Simulation summary

ZnSiO3 (space group Cm) by PBEsol -> formation energy per atom -2.08 eV/atom; vs experiment: ZnSiO3 (orthorhombic, Pbca): formation enthalpy -1232 kJ/mol
ordered Si0.125Ge0.875 (space group P-43m), +2% (110) biaxial strain, out-of-plane dimension fixed by Tersoff (force field) -> ΔE vs. the undeformed cell 10.46 meV/atom, ⟨σ∥⟩ (tension positive) 3.594 GPa
TaNiAl2 (space group I4/mmm), at a pressure of 1.5 GPa by PBEsol -> volume per atom 14.3 Å³/atom
HfCoNiSi2 (space group I-4m2) by PET-OMat-S (machine-learned potential) -> volume per atom 13.4 Å³/atom
ScSbTe3 (space group Cm), at a pressure of 1 GPa by PBE+D3(BJ) -> mass density 6.557 g/cm³, average nearest-neighbor distance 2.932 angstrom, Sc-site bond length averaged over the 5 nearest neighbours 2.971 angstrom
Sn2GeSi5 (space group Cmm2) by GFN1-xTB (tight binding) -> shear modulus (VRH average) 31.40 GPa, E_Hill 82.07 GPa, ν_VRH 0.307, Vickers hardness HV from an empirical formula 4.742 GPa, isotropic aggregate VP 5.334 km s⁻¹, polycrystalline shear wave velocity 2.817 km s⁻¹
NiAs-type MnSb, FM state by PBEsol (remark: doubtful: it includes the strain energy of another functional's geometry) -> formation energy per atom 0.07 eV/atom; vs experiment: MnSb (hexagonal, P63/mmc): formation enthalpy -27.2 kJ/mol (298 K)
HfTeF2 (space group P4/mmm) by PBEsol -> second-order elastic constant C44 22.00 GPa, ν_VRH 0.299, isotropic aggregate VP 4.808 km s⁻¹, polycrystalline shear wave velocity 2.574 km s⁻¹, θD from elastic constants 300.8 K
KBiTe2 (space group R-3m), +1.6% (0001) biaxial strain, out-of-plane dimension fixed by PBE (remark: doubtful) -> average electronic part of the relative permittivity 11.44, n_avg (long-wavelength limit, mean over directions) 3.383
tetragonal BaTiO3 (space group P4mm) by PBEsol -> volume per atom 12.8 Å³/atom; vs experiment: volume 12.85 Å³/atom (diffraction)
PtNi3Ge4 (space group Pm), -0.5% biaxial strain in the (100) plane by PBEsol -> N(E) within ~0.2 eV of EF 0.348 states/eV per atom
rock-salt VC (space group Fm-3m) by RPBE -> calculated Eg 0.00 eV; vs experiment: band gap 0 eV (NaCl type, a metal, no gap)
tetragonal ZrO2, +3% uniaxial deformation along [001] by PBEsol -> volume per atom 11.4 Å³/atom; vs experiment: unstrained ZrO2 (P42/nmc): volume 11.13 Å³/atom (diffraction)
GdAu4Ge2 (space group P42/mmc) by PBE+U -> formation energy per atom -0.35 eV/atom
ordered Li0.5Na0.5Cl0.5Br0.5 (space group R3m), -1.5% (0001) biaxial strain by PBE -> lowest optical-branch frequency at the BZ center (negative for an imaginary mode) 81.63 cm⁻¹, average electronic part of the relative permittivity 2.925
SrPbSn2O6 (space group I-42m) by MACE-MPA-0 (machine-learned potential) -> lowest optical-branch frequency at the BZ center (negative for an imaginary mode) -96.92 cm⁻¹
Tl-2201 (Tl2Ba2CuO6) (space group I4/mmm), -0.5% uniaxial deformation along [001] by PBEsol (remark: doubtful) -> mean strain normal to the load axis 0.190 %
Cd2HgSTe2 (space group P3m1) by PBE -> B0 38 GPa
ordered Sn0.5Si0.5O2 (space group I-4) by HSE06@PBE -> calculated Eg^dir 5.171 eV
ZrRuBi (space group P-62m), at 8 GPa by PBE -> calculated Eg 0.00 eV
Hg2SSe (space group R3m) by PBE+D3 -> volume per atom 27.8 Å³/atom
WMo3N4 (space group P-3m1) by r2SCAN -> N(E) within ~0.2 eV of EF 0.341 states/eV per atom
W (space group P63/mmc) by MACE-MPA-0 (machine-learned potential) (remark: without LO-TO splitting) -> ω_max(Γ) 142 cm⁻¹
Ba2BiTaO6 (space group I4/m), +2.4% uniaxial deformation along [001] by LDA -> lowest optical-branch frequency at the BZ center (negative for an imaginary mode) 48.38 cm⁻¹